Simulation summary

Crystal	Symmetry	Case	Theory	Average volume per atom [Å^3/atom]	expt.
trigonal ZrZnCl6	P-31c, #163	-	r²SCAN+rVV10	25	-
Ca4Ru2O9	P21/c	-	DFT-r2SCAN	12	-
Bi2(SeO3)2(SeO4)	C2/c	-	DFT-r2SCAN	15	volume 14.59 Å³/atom (173 K, diffraction)
GexHf1−xO2 (x = 0.976)	P42/mnm, #136	randomly mixed alloy	DFT-r2SCAN	9	-